Simulation summary

Formula & Space group & System & Method & Remark & Result & experiment \\
\hline
praseodymium aluminate & R$\bar{3}$c & - & DFT-r2SCAN & - & second-order elastic constant C$_{33}$ 430 GPa; second-order elastic constant C$_{44}$ 129 GPa; second-order elastic constant C$_{66}$ 117 GPa & - \\
Mn$_3$Sm$_2$Sb$_4$S$_{12}$ & C2/m & - & DFT-HSE06 & 4f moments left out & spin magnetic moment μ$_S$ on the manganese atom 4.36 Bohr magnetons & - \\
fluorite cadmium fluoride & - & - & rev-vdW-DF2 & without LO-TO splitting & highest-frequency Γ mode without LO–TO splitting 300 1/cm & highest zone-centre phonon 315 cm⁻¹ (300 K, Raman scattering) \\
ScSI & Pmmn & - & DFT (LDA) & - & E$_{form}$ -1.70 eV atom⁻¹ & - \\
strontium tetraborate & Pmn2$_1$ & - & revPBE & - & volume 8.8 Å^3/atom & volume 8.37 Å³/atom (diffraction) \\
eta-Sn$_4$Au & Ccce & - & DFT-PBE & - & unit cell dimension a 6.585 Å; length of lattice vector b 12.047 Å; lattice constant c 6.628 Å & a = 6.516 Å (298 K, Bond X-ray diffractometry, on the paper's own axes) \\
zinc-blende aluminum antimonide & - & - & optB88-vdW & - & zone-centre transverse optical phonon frequency 304 1/cm & zone-centre TO phonon 318.7 cm⁻¹ (cubic, 298 K, Raman scattering) \\
Nb$_2$K$_4$S$_{11}$ & Pca2$_1$ & - & DFT-HSE06 & - & volume 27.2 Å^3/atom & volume 25.87 Å³/atom (293 K, diffraction) \\
barite-type strontium sulfate & - & single point on the r2SCAN geometry & G0W0 from r2SCAN & - & calculated bandgap energy 9.64 eV & - \\
MnGa4 & Im-3m & - & PBE+D3 & - & volume 17.0 Å^3/atom & - \\
rock-salt zirconium carbide & - & - & OFR2 & - & unit cell dimension a 4.700 Å & a = 4.689 Å (NaCl type) \\
calcium fluoride & Fm$\bar{3}$m & - & DFT-r2SCAN & - & zone-centre transverse optical phonon frequency 262 1/cm & zone-centre TO phonon 259 cm⁻¹ (fluorite, F1u mode, infrared) \\
chalcopyrite MgSiP2 & I-42d & - & BEEF-vdW & - & E$_{form}$ -0.46 eV atom⁻¹ & - \\
cubic Laves phase Cr$_2$Nb & - & - & r2SCAN+D4 & - & shear modulus (isotropic average) 63.9 GPa; E (polycrystalline average) 177 GPa; Poisson's ratio of a randomly oriented polycrystal 0.381; second-order elastic constant C$_{11}$ 314 GPa; second-order elastic constant C$_{12}$ 212 GPa; second-order elastic constant C$_{13}$ 212 GPa & shear modulus 79.6 GPa (experiment quoted from Chu et al. 1995), Young's modulus 214.1 GPa (experiment quoted from Chu et al. 1995), Poisson's ratio 0.34 (experiment quoted from Chu et al. 1995) \\
andradite (Fe$_2$Ca$_3$Si$_3$O$_{12}$) & - & - & PBE+D3 & - & volume 11.1 Å^3/atom & volume 10.96 Å³/atom (diffraction) \\
Rh$_3$Ce & Pm$\bar{3}$m & - & DFT-PBEsol & - & E$_{form}$ -0.59 eV atom⁻¹ & - \\
jeppeite (potassium hexatitanate) & - & - & DFT-r2SCAN & - & unit cell dimension a 15.621 Å; length of lattice vector b 3.785 Å; lattice constant c 9.135 Å; β 99.78 ° & - \\
spinel CdCr2Se4 & Fd-3m & - & revTPSS & - & unit cell dimension a 10.773 Å & a = 10.755 Å (spinel) \\
Pd2Al & Pnma & - & revPBE+D3 & - & volume 13.9 Å^3/atom & - \\
CrF2 & P21/c & - & B3LYP & in its own antiferromagnetic order & magnetic moment 0.00 μ_B/atom & - \\
chromium monoboride & Cmcm & - & B3LYP & - & E$_{form}$ -0.07 eV atom⁻¹ & formation enthalpy -75.3 kJ/mol, or -0.39 eV/atom (298.15 K) \\
La2S3 & Pnma & - & HSE06+D3 & - & calculated smallest direct gap 1.61 eV & La2S3 (γ, Th3P4-defect structure, I-43d): optical gap 2.8 eV \\
orthorhombic zinc silicon nitride & Pna2$_1$ & - & DFT-HSE06 & - & calculated bandgap energy 4.83 eV & - \\
NaCaB5O6(OH)6·5H2O & P-1 & - & DFT-r2SCAN & - & E$_{form}$ -1.73 eV atom⁻¹ & - \\
nickel tungstate & P2/c & - & DFT-PBEsol & the highest polar mode's & zone-centre transverse optical phonon frequency 808 1/cm & - \\
gold(III) chloride & P2$_1$/c & - & vdW-DF3-opt2 & - & calculated bandgap energy 1.02 eV & - \\
GaBa$_2$Se$_4$ & P2$_1$/c & - & DFT-HSE06 & - & calculated bandgap energy 2.04 eV & band gap 1.63 eV (UV/vis/NIR diffuse reflectance) \\
NaVSi2O6 & C2/c & - & PBE0 & - & calculated smallest direct gap 4.17 eV & - \\
half-Heusler MnNiSb & F-43m & - & r2SCAN+rVV10 & - & cohesive energy (E$_c$) 4.11 eV atom⁻¹ & - \\
rock-salt scandium nitride & - & - & PBE0 & - & volume 11.3 Å^3/atom & volume 11.39 Å³/atom (diffraction) \\
BaMnF4 & Cmc21 & - & PBE+D3 & - & unit cell dimension a 4.250 Å; length of lattice vector b 15.222 Å; lattice constant c 5.991 Å & a = 4.22 Å (on the paper's own axes) \\
HfMo2 & Fd-3m & - & PBE+D3 & - & unit cell dimension a 7.505 Å & a = 7.555 Å (diffraction) \\